DFT results

Compound; Space group; Case; Theory; Remark; Result; measured
Sn3TiS7Se; P3m1; uniaxially strained by -2.4% along [1-100], zero transverse strain; PBE+D3(BJ); -; "E_strained − E_unstrained 5.041 meV/atom; stress along the uniaxial loading direction (positive for tension) -3.051 GPa"; -
W3Ti2HfN6; P3m1; +2% biaxial strain in (0001), no Poisson relaxation; vdW-DF; -; density of states within about 0.4 eV of the Fermi energy 0.410 states/eV per atom; -
manganese gallium nitride (Mn3GaN); P4/mmm; +1.5% (001) biaxial strain; DFT (PBEsol); not the ground state; net spin moment 0.0 μ_B/atom; -
ZnSc2S4; -; sheet, on the lattice of ZnIn2S4; HSE03; doubtful; E_vac − EF 7.0 eV; -
CrW2CN2; Amm2; -; PET-OMat-S (machine-learned potential); -; ΔEf -0.3 eV per atom; -
Nb3TaN4; R-3m; -; r2SCAN meta-GGA; -; density of states within about 0.2 eV of the Fermi energy 0.440 states/eV per atom; -
BiScSb2Te6; -; atomically thin sheet, biaxially strained in plane by +0.5%; DFT (PBE); doubtful; electron affinity (EA) 4.0 eV; -
Mo2NbTi; P2/m; -; SevenNet-l3i5 (machine-learned potential); -; volume 17 Å³ per atom; -
Al2InScO6; R3; -; DFT (PBE); -; ΔEf -2.7 eV per atom; -
selenium(II) iodide (SeI2); P42/mnm; -; HSE06@PBE; -; theoretical band-gap energy 1.6 eV; -
WZrC; P3m1; -; r2SCAN meta-GGA; -; "density of states within about 0.2 eV of the Fermi energy 0.326 states/eV per atom; Fermi velocity averaged over the Fermi surface 2.229 10⁵ m/s; isotropic shear modulus μ (Hill approximation) 104.4 GPa; Young's modulus (Voigt–Reuss–Hill average) 272.3 GPa; C11 399.7 GPa; C12 153.2 GPa"; -
SnMnCs2Te4; Fddd; uniaxial [010] strain of +2.4%; DFT (PBE); -; "longest Cs–X distance (X = first-shell neighbor) 4.228 Å; mean lateral strain ε_lat -0.576 %"; -
PbZn3SSe2Te; Pm; -; PBE0; -; theoretical band-gap energy 2.5 eV; -
Sn3SeTe2; P-3m1; P = 1 GPa; DFT (PBE); -; theoretical band-gap energy 0.0 eV; -
GeSiO4; C2221; -0.5% (010) biaxial strain; MACE-MPA-0 (machine-learned potential); without LO-TO splitting; ω_max(Γ) 1062 cm⁻¹; -
AlGa2SbAs2; P3m1; uniaxial [11-20] strain of -1%; DFT (PBEsol); -; volume 25 Å³ per atom; -
Fe2PBi; P-6m2; -; DFT (PBE); doubtful; "a-axis lattice constant 3.309 Å; minimum first-shell distance around Bi 2.816 Å; longest Bi–X distance (X = first-shell neighbor) 2.816 Å"; -
InSbSeTe2; R3m; -; MACE-MPA-0 (machine-learned potential); doubtful: it includes the strain energy of another functional's geometry; ΔEf -0.3 eV per atom; -
TiLa2O5; Pnma; -2% (010) biaxial strain; r2SCAN meta-GGA; -; volume 15 Å³ per atom; unstrained TiLa2O5 (Pnma): volume = 15.46 Å³/atom (293 K, diffraction)
Nb2SrBaO6; P4/mmm; -; MACE-MPA-0 (machine-learned potential); -; "isotropic shear modulus μ (Hill approximation) 71.77 GPa; Young's modulus (Voigt–Reuss–Hill average) 187.7 GPa; C11 255.3 GPa; C12 142.6 GPa; C13 88.62 GPa; C33 312.7 GPa"; -
VTiC2; R-3m; +2% (11-20) biaxial strain; GFN1-xTB (tight binding); -; "E_strained − E_unstrained 9.601 meV/atom; average in-plane normal stress (+ tensile, − compressive) 8.132 GPa"; -
Ga2In2SeTe3; Fmm2; -1.5% (100) biaxial strain; DFT (PBE); -; "E_strained − E_unstrained 1.971 meV/atom; average in-plane normal stress (+ tensile, − compressive) -0.683 GPa"; -
AlCrW2N2; P4mm; -1.5% (001) biaxial strain; DFT-LDA; -; density of states within about 0.2 eV of the Fermi energy 0.551 states/eV per atom; -
HfZrO4; Pc; +0.8% uniaxial strain along [010]; DFT (PBE); -; "hole effective mass (harmonic mean over directions) 1.971 m₀; E_strained − E_unstrained 0.498 meV/atom; stress along the uniaxial loading direction (positive for tension) 2.099 GPa"; -